Calculated properties

Task: estimate the HSE result for LaYAl2 (P4/mmm).
Answer: density of states within about 0.2 eV of the Fermi level 0.277 states/eV per atom and mean Fermi velocity 6.546 10⁵ m/s

Task: estimate the LDA result for Ir₅GaAl₄ (P4/mmm, #123) (under +3% shear between [110] and [001]).
Answer: density of states within about 0.2 eV of the Fermi level 0.310 states/eV per atom

Task: estimate the LDA result for KRhF₆ (R3̄, #148) ((101̄0) in-plane biaxial strain of +2%, no out-of-plane cell relaxation).
Answer: density of states within about 0.2 eV of the Fermi level 0.806 states/eV per atom, spin polarisation near the Fermi level -99.63 % and largest spin moment on one atom 1.106 μB

Q: What does LDA give for NbO₂ (I4₁/amd, #141) (+3% equibiaxial strain in (001))?
A: The density of states within about 0.2 eV of the Fermi level is 0.325 states/eV per atom.

Q: What does r²SCAN give for PtAlIn (P4/nmm, #129)?
A: The density of states within about 0.2 eV of the Fermi level is 0.367 states/eV per atom.

Task: estimate the HSE result for Ca2TaPt4Si3 (P-4m2).
Answer: density of states within about 0.2 eV of the Fermi level 0.471 states/eV per atom

Q: What does r²SCAN give for Ga₃Al₂PSb₄ (R3m, #160) (under uniaxial strain of -1.2% in the [112̄0] direction)?
A: The density of states within about 0.2 eV of the Fermi level is 0.026 states/eV per atom, the energy relative to the unstrained cell is 1.082 meV/atom and the uniaxial stress, positive in tension is -1.054 GPa.

Task: estimate the optB86b-vdW result for Co₂B (I4/mcm, #140).
Answer: density of states within about 0.2 eV of the Fermi level 1.067 states/eV per atom, spin polarisation near the Fermi level -49.38 % and largest spin moment on one atom 0.882 μB
As measured, it has an ordered moment of 0.764 μB (for Co, saturation magnetization).

Q: What does GGA-PBEsol give for ZrHf₂SiC₄ (R3m, #160)?
A: The density of states within about 0.2 eV of the Fermi level is 0.165 states/eV per atom.

Task: estimate the rVV10 result for Fe7Ni (Fm-3m) (remark: not the ground state).
Answer: density of states within about 0.2 eV of the Fermi level 1.412 states/eV per atom, spin polarisation near the Fermi level -50.38 % and largest spin moment on one atom 2.559 μB

Task: estimate the HSE result for Nb₅CuAl₄ (P4/mmm, #123).
Answer: density of states within about 0.2 eV of the Fermi level 0.408 states/eV per atom

Task: estimate the HSE result for TaVMo (Imma, #74) (under +1.2% shear between [010] and [001]).
Answer: density of states within about 0.2 eV of the Fermi level 0.363 states/eV per atom, energy relative to the unstrained cell 0.636 meV/atom and shear stress 1.074 GPa

Task: estimate the MS0 result for Mg₂La₃In (Cmmm, #65).
Answer: density of states within about 0.2 eV of the Fermi level 0.960 states/eV per atom

Task: estimate the OFR2 result for WMo₅N₃ (P3m1, #156).
Answer: density of states within about 0.2 eV of the Fermi level 0.548 states/eV per atom

Task: estimate the GGA-PBEsol result for Pt₂AgNiSi₄ (Pm, #6) (+1.5% equibiaxial strain in (001)).
Answer: density of states within about 0.2 eV of the Fermi level 0.328 states/eV per atom, energy relative to the unstrained cell 4.002 meV/atom and mean in-plane stress, positive in tension 2.939 GPa

Task: estimate the HSEsol result for TaGeW₂Si₂ (Amm2, #38) (under an applied pressure of 5 GPa).
Answer: density of states within about 0.2 eV of the Fermi level 0.439 states/eV per atom

Task: estimate the GGA-PBEsol result for MnPt₂Al (Cmmm, #65) ((010) in-plane biaxial strain of +3%, no out-of-plane cell relaxation) (remark: not the ground state).
Answer: density of states within about 0.2 eV of the Fermi level 0.428 states/eV per atom, mean Fermi velocity 4.881 10⁵ m/s, spin polarisation near the Fermi level -3.84 %, largest spin moment on one atom 3.779 μB, orbital moment of the most magnetic element 0.039 μB and energy relative to the unstrained cell 29.97 meV/atom

Task: estimate the OFR2 result for V₃Ta₅ (P4/mmm, #123) ((001) in-plane biaxial strain of +2%, no out-of-plane cell relaxation).
Answer: density of states within about 0.2 eV of the Fermi level 1.724 states/eV per atom

Q: What does r²SCAN give for Hg₄AgCuAl₂ (R3̄m, #166)?
A: The density of states within about 0.2 eV of the Fermi level is 0.281 states/eV per atom.

Q: What does AM05 give for CdZn₂BiSb (P3̄m1, #164) (-1.5% equibiaxial strain in (0001))?
A: The density of states within about 0.2 eV of the Fermi level is 0.348 states/eV per atom.

Q: What does GGA-PBEsol give for MnCo₃Pd (Imm2, #44) (remark: doubtful)?
A: The density of states within about 0.2 eV of the Fermi level is 1.311 states/eV per atom, the spin polarisation near the Fermi level is -27.08 % and the largest spin moment on one atom is 1.506 μB.

Q: What does LDA give for NbSn₂S₆ (C2/m, #12) (+3% [001] uniaxial strain, lateral dimensions fixed)?
A: The density of states within about 0.2 eV of the Fermi level is 0.219 states/eV per atom.

Task: estimate the GGA-PBEsol result for ZrTi5AlSb2 (Amm2).
Answer: density of states within about 0.2 eV of the Fermi level 0.474 states/eV per atom

Task: estimate the BLYP result for Sr2Cu3O5 (Cmmm).
Answer: density of states within about 0.2 eV of the Fermi level 0.315 states/eV per atom